Computed values

TiPt6Si2 (P-6, no. 174), under 9 GPa pressure by LDA -> theoretical bandgap energy 0.00 eV
Mg2TeS (Cm, no. 8) by r2SCAN -> E_f -1.33 eV per atom
Pt2SSeTe2 (Pm, no. 6), +2% biaxial strain parallel to (001) by r2SCAN+rVV10 -> V/N 22.5 A^3/atom
Ti3ZrO8 (P-4m2, no. 115), under 16 GPa pressure by GFN1-xTB (tight binding) (remark: doubtful) -> average electron effective mass 1.09 m0
In5SbAs4 (I-4m2, no. 119) by r2SCAN -> theoretical density 5.550 g/cm3, average nearest-neighbour interatomic distance 2.672 Å, lattice parameter a 4.390 Å, unit cell dimension c 30.92 Å, avg. NN distance at the Sb site (4 neighbors) 2.791 Å
SnGe3Br8 (P-6m2, no. 187) by HSE06 -> theoretical direct gap Eg,dir 2.912 eV
In8SeSTe6 (Cmm2, no. 35) by PBE -> maximum distance from In to its first-shell neighbors 3.678 Å
Sn4SSeTe2 (C2/m, no. 12) by PBE -> E_f -0.34 eV per atom
Al3PAs2 (Imm2, no. 44) by r2SCAN (remark: doubtful) -> average electron effective mass 0.32 m0
CaSi (Fm-3m, no. 225) by PBE+D3(BJ) -> V/N 26.8 A^3/atom [lab value: CaSi (Cmcm): volume 24.22 Å³/atom (diffraction)]
W2AlN (P63/mmc), -1% biaxial strain in the (11-20) plane by PBE -> electronic density of states near the Fermi level (within about 0.2 eV) 0.532 states/eV per atom, strain energy 3.592 meV per atom, direction-averaged in-plane stress σip (positive for tension) -3.504 GPa
Ag2Mo5 (Fmmm, no. 69), -2.25% biaxial strain parallel to (001) by r2SCAN -> maximum distance from Ag to its first-shell neighbors 3.242 Å, (001) out-of-plane strain 1.904 %
HgCd2Br3I3 (I-4m2, no. 119), under 1 GPa pressure by PBE+D3(BJ) (remark: doubtful) -> electronic density of states near the Fermi level (within about 0.2 eV) 0.049 states/eV per atom
2H-CuGaO2 (P63/mmc), -1.5% biaxial strain in the (0001) plane by PBEsol+D3(BJ) -> strain energy 5.480 meV per atom, direction-averaged in-plane stress σip (positive for tension) -4.836 GPa
Sc2NbVMg4Sb4 (C222) by PBEsol -> theoretical density 5.405 g/cm3, average nearest-neighbour interatomic distance 2.898 Å, lattice parameter a 9.357 Å, cell parameter along the b axis 9.791 Å, unit cell dimension c 5.487 Å, Mg-site bond distance averaged over the first neighbor shell 3.190 Å
K2ClBr (C2/m) by PBEsol -> smallest first-neighbour distance of potassium 3.140 Å, maximum distance from K to its first-shell neighbors 3.258 Å
NiPtGe (Pmn21, no. 31) by PBEsol -> theoretical density 13.03 g/cm3, average nearest-neighbour interatomic distance 2.363 Å, lattice parameter a 3.551 Å, cell parameter along the b axis 6.467 Å, unit cell dimension c 7.246 Å, Pt-site bond distance averaged over the first neighbor shell 2.747 Å
Sn4CuFe6 (R-3m, no. 166), under 5 GPa pressure by LDA -> theoretical bandgap energy 0.00 eV
Co3Pt3Al2 (Fmmm) by EAM (force field) (remark: doubtful: it relaxed to a cell whose proportions differ from the given one's by over 8%; without LO-TO splitting) -> maximum zone-center phonon frequency (no LO-TO splitting) 319 cm^-1
TiO2 (P42/mnm), on the lattice of SnO2 by revTPSS -> reciprocal of the direction-averaged inverse hole effective mass 2.331 m0 [lab value: unstrained TiO2 (anatase, I41/amd): hole mass 0.8 m_e]
Cu2CdMgO4 (P4mm, no. 99), under 5 GPa pressure by r2SCAN+rVV10 -> electronic density of states near the Fermi level (within about 0.2 eV) 0.240 states/eV per atom
PF4Cl (P4/nmm, no. 129) by PET-MAD-S 1.6 (machine-learned potential) -> minimum optical phonon frequency ω_min at the Γ point (imaginary modes negative) 37.81 cm^-1
MgZnO2 (P3m1), -0.8% biaxial strain in the (0001) plane by PBE -> lattice parameter a 3.269 Å, unit cell dimension c 15.77 Å, theoretical density 4.153 g/cm3, average nearest-neighbour interatomic distance 1.988 Å, smallest first-neighbour distance of zinc 1.992 Å, maximum distance from Zn to its first-shell neighbors 2.013 Å
Mo2FeRbO8 (P-3m1, no. 164), +3% [1-100] uniaxial strain by LDA -> lattice parameter a 5.612 Å, unit cell dimension c 7.009 Å, theoretical density 4.096 g/cm3, average nearest-neighbour interatomic distance 1.855 Å, smallest first-neighbour distance of oxygen 1.726 Å, maximum distance from O to its first-shell neighbors 1.858 Å [lab value: unstrained Mo2FeRbO8 (P-3m1): a = 5.69, c = 7.48 Å]
AgCl (P63mc, no. 186) by PBEsol (remark: doubtful) -> static k value 6.8 [lab value: AgCl (rock salt (B1), Fm-3m): static permittivity 12.3 (at 1 MHz)]
AlTi2Mo (Fm-3m, no. 225) by PET-OMat-S (machine-learned potential) -> K0 147 GPa
ZnCu2O4 (I41/a, no. 88) by PBEsol -> V/N 10.2 A^3/atom
Sn2S3Se (Imm2, no. 44), +0.75% biaxial strain parallel to (001) by PBE+D3(BJ) -> theoretical bandgap energy 0.58 eV
Mg5S2Se2Te (R3m, no. 160) by PET-OMat-S+D3(BJ) (machine-learned potential) -> E_f -1.22 eV per atom
NiSi2 (Fm-3m, no. 225), +2% equibiaxial strain in (001), other strain components zero by BLYP -> electronic density of states near the Fermi level (within about 0.2 eV) 0.336 states/eV per atom, average Fermi velocity 7.315 10⁵ m/s, strain energy 7.549 meV per atom, direction-averaged in-plane stress σip (positive for tension) 4.282 GPa
GeSi3O8 (Cmmm), +0.8% biaxial strain in the (001) plane by PBEsol -> reciprocal of the direction-averaged inverse hole effective mass 1.269 m0, strain energy 1.313 meV per atom, direction-averaged in-plane stress σip (positive for tension) 3.651 GPa
BiLi2AsF12 (P-1, no. 2), +1.6% biaxial strain parallel to (001) by B3LYP -> theoretical bandgap energy 4.97 eV